First-principles data

Mo4Se7S, atomically thin sheet by DFT-PBE => calculated band gap 1.6 eV
Cs4HfZrI12 [R-3m], +2% biaxial strain in the (10-10) plane by WC => calculated band gap 1.7 eV
rhombohedral In5AsSb4 [R3m] by PW91 => calculated band gap 0.0 eV
monoclinic Li2WO3 [C2/c], keeping the Li2CrO3 lattice by HSEsol => calculated band gap 0.0 eV
cubic HfNF [F-43m], -1.2% strain applied along the [111] axis by AM05 => calculated band gap 3.9 eV
fluorite cadmium fluoride [Fm-3m] by GW (G0W0@PBE) => calculated band gap 5.6 eV; vs expt.: band gap = 8.0 eV (approximate value)
Ruddlesden-Popper strontium orthostannate [I4/mmm], under an applied pressure of 4 GPa by DFT-PBE => calculated band gap 2.8 eV; vs expt.: Sr2SnO4 (Cmce) at ambient pressure: optical gap = 4.6 eV (roughly, at an unstated temperature, by optical absorption)
orthorhombic ruthenium tetraboride (RuB4) [Pnnm], under an applied pressure of 6 GPa by DFT-r2SCAN => calculated band gap 0.0 eV
t-hafnia, under an applied pressure of 10 GPa by GW (G0W0@PBE) => calculated band gap 6.3 eV; vs expt.: HfO2 (phase not stated) at ambient pressure: band gap = 5.8 eV
monoclinic Pb6SSe2Te3 [C2], (100) plane strained biaxially by +2.4%, remaining dimensions unchanged by DFT-PBE => calculated band gap 0.6 eV
hexagonal LuNi5 [P6/mmm], +2% strain applied along the [1-100] axis by DFT-PBEsol => calculated band gap 0.0 eV
tetragonal CaTe3 [P4/mmm] by PBE+D3(BJ) => calculated band gap 0.0 eV